Within DFT (r2SCAN), Y2Sc5N7 [R-3m] is found to have a ΔHf of -2.12 eV per atom.
Within MACE-MPA-0 (machine-learned potential), BaCaTiNbO6 [P4mm] is found to have a ΔHf of -3.05 eV per atom.
Within DFT-PBE, a two-dimensional crystal of Cr3CoS4Br4 is found to have a ΔHf of -0.71 eV per atom.
In6P5As [Cm] was studied in PET-MAD-S 1.6 (machine-learned potential), where its ΔHf equals -0.37 eV per atom.
Within DFT-PBEsol, SnC3Si12 [P3m1] is found to have a ΔHf of 0.29 eV per atom.
Within DFT (LDA), ordered GaTe0.5Se0.5 [P-6m2] is found to have a ΔHf of -0.40 eV per atom.
Within optB86b-vdW, V6Ni16Si7 [Fm-3m] (remark: doubtful: it includes the strain energy of another functional's geometry) is found to have a ΔHf of -0.46 eV per atom.
Ti2BC [P21/m] was studied in rev-vdW-DF2 (remark: doubtful: it includes the strain energy of another functional's geometry), where its ΔHf equals -0.83 eV per atom.
Within DFT-PBE, α-Si3N4 (remark: doubtful: it includes the strain energy of another functional's geometry) is found to have a ΔHf of -1.00 eV per atom. When it is measured, the formation enthalpy is -828.7 kJ/mol (powder, 298.15 K, fluorine combustion calorimetry).
Within BLYP, ordered Zr0.5Ti0.5N [P4/mmm] (remark: doubtful: it includes the strain energy of another functional's geometry) is found to have a ΔHf of -1.81 eV per atom.
Within DFT-PBE, PdPtGeSi [Pm] is found to have a ΔHf of -0.53 eV per atom.
BiSbTe3 [C2/m] was studied in PBE+D3 (remark: doubtful: it includes the strain energy of another functional's geometry), where its ΔHf equals -0.19 eV per atom.
Within DFT-PBE, ordered In0.8Al0.2Sb [I-4] is found to have a ΔHf of -0.13 eV per atom.
MoSi3C4 [P3m1] was studied in PET-MAD-S 1.6 (machine-learned potential), where its ΔHf equals -0.05 eV per atom.
Within SevenNet-l3i5 (machine-learned potential), Fe2Co3Ni3 [P4mm] is found to have a ΔHf of -0.05 eV per atom.
LaLuCO [R3m] was studied in MACE-MPA-0 (machine-learned potential), where its ΔHf equals -1.71 eV per atom.
A two-dimensional crystal of InSb3Se4S2 was studied in DFT-PBEsol, where its ΔHf equals -0.32 eV per atom.
Within PBE+D3, CuInP2Se6 [P-31c] (remark: doubtful: it includes the strain energy of another functional's geometry) is found to have a ΔHf of -0.22 eV per atom.
Ir6Pt [Immm] was studied in SevenNet-l3i5 (machine-learned potential), where its ΔHf equals 0.01 eV per atom.
Within PET-MAD-S 1.6 (machine-learned potential), KRbZrF6 [P-3m1] is found to have a ΔHf of -3.70 eV per atom.
Sn3PtSe4S4 [C2/m] was studied in PET-OMat-S (machine-learned potential), where its ΔHf equals -0.38 eV per atom.
Within MACE-MPA-0 (machine-learned potential), HfZr2N3 [Immm] is found to have a ΔHf of -1.77 eV per atom.
ZnIn2Se4 [Aem2] was studied in DFT-PBEsol, where its ΔHf equals -0.55 eV per atom.
α-cristobalite SiO2 was studied in DFT-PBE, where its ΔHf equals -2.70 eV per atom. As measured, it has a formation enthalpy of -216.9 kcal/mol (α-cristobalite, 298 K).
SnPbSi4C5Ge [Cm] was studied in DFT (r2SCAN), where its ΔHf equals 0.48 eV per atom.
Rb3PtO2 [P42/mnm] was studied in DFT-PBE, where its ΔHf equals -0.92 eV per atom.
NbSb5O6 [I4/mmm] was studied in r2SCAN+rVV10, where its ΔHf equals -0.83 eV per atom.
VW2NbS8 [Pmm2] was studied in DFT-PBE (remark: doubtful: it includes the strain energy of another functional's geometry), where its ΔHf equals -0.94 eV per atom.
Within MACE-MPA-0 (machine-learned potential), CrMo3 [Fm-3m] is found to have a ΔHf of 0.06 eV per atom.
Within DFT-PBEsol, TiSe [Pnma] is found to have a ΔHf of -1.21 eV per atom. Experimentally, TiSe (phase not stated) has a formation enthalpy of -222 kJ/mol, or -1.15 eV/atom (298.15 K, provisional value, uncertainty 42 kJ/mol, phase homogeneity range uncertain, calorimetry).
Within DFT (r2SCAN), Au2CuSn3 [P-3m1] (remark: doubtful: it includes the strain energy of another functional's geometry) is found to have a ΔHf of -0.10 eV per atom.
Na2ClF [P4/mmm] was studied in SevenNet-0 (machine-learned potential), where its ΔHf equals -2.18 eV per atom.